[PBE+D3(BJ)] PbGeBr6 in P312: conduction-band effective mass = 0.89 m_e
[MACE-MPA-0 (machine-learned potential)] TiFeCoNi intermetallic in Pmm2: enthalpy of formation = -0.19 eV/atom
[GGA-PBE] Mg3CdO4 in P2/m: enthalpy of formation = -2.19 eV/atom
[GGA-PBE] Pd2Ni3 intermetallic in C2/m, spin-restricted: b-axis lattice constant = 2.684 Å, cell length c = 6.447 Å, ρ_calc = 10.15 g/cc, mean nearest-neighbour distance = 2.535 Å
[GGA-PBE] ZnV2O4 in I41/amd, +2.4% uniaxial strain along [110], other dimensions held: N(E) within ~0.4 eV of EF = 0.660 states/eV per atom, largest local magnetic moment (spin contribution) = 1.358 Bohr magnetons, E_strained − E_unstrained = 4.198 meV per atom, applied uniaxial stress (σ > 0 for tension) = 5.760 GPa [measured: unstrained ZnV2O4 (I41/amd): ordered moment = 0.65 μB (for V, 1.8 K, neutron powder diffraction)]
[GGA-PBE] cobalt(II) selenide (CoSe) in Cmcm, +1% (001) biaxial strain: lattice parameter a = 3.663 Å, b-axis lattice constant = 6.337 Å, cell length c = 5.185 Å, ρ_calc = 7.612 g/cc, mean nearest-neighbour distance = 2.475 Å, minimum distance from Se to its nearest neighbors = 2.475 Å [measured: unstrained CoSe (B8, P63/mmc): density = 7.647 g/cm³]
[r²SCAN] hexagonal Laves phase ZrOs2, +2.4% (0001) biaxial strain (remark: doubtful): E_strained − E_unstrained = 25.08 meV per atom
[r²SCAN] cesium copper vanadium nitride (CsCuVN2) in P-4m2: N(E) within ~0.2 eV of EF = 0.322 states/eV per atom, spin polarisation in the vicinity of the Fermi level = 78.14 %
[GGA-PBEsol] rubidium lutetium oxide (RbLuO2) in R-3m: harmonic average of the effective mass of holes over crystal directions = 0.918 m_e
[PET-MAD-S 1.6 (machine-learned potential)] wurtzite lithium bromide, uniaxial [1-100] strain of -1.5%: E_strained − E_unstrained = 0.312 meV per atom, applied uniaxial stress (σ > 0 for tension) = -0.270 GPa
[Stillinger-Weber (force field)] HgZnS2 in P3m1, at 1 GPa (remark: without LO-TO splitting): highest Γ-point phonon frequency = 456 cm-1
[PET-OMat-S+D3(BJ) (machine-learned potential)] TaSbV2O10 in P4, -0.8% (001) biaxial strain: E_strained − E_unstrained = 0.727 meV per atom, mean in-plane normal stress in the tension-positive convention = -1.169 GPa
[GGA-PBE] MoReS4, sheet: electron work function = 4.46 eV
[MACE-MPA-0 (machine-learned potential)] RhCo intermetallic in Imma: enthalpy of formation = 0.07 eV/atom
[LDA] magnesium zinc selenide (MgZnSe2) in P6_3mc, 50% unlike-species pairs, P3m1 ordering (remark: doubtful: it includes the strain energy of another functional's geometry): relative energy vs. the P3m1 ordering with 25% heteroatomic pairs = 4.761 meV per atom
[MACE-MPA-0 (machine-learned potential)] cadmium magnesium tin oxide (CdMgSn2O6) in R3, +1.2% (11-20) biaxial strain: V/N = 12.7 Å³/atom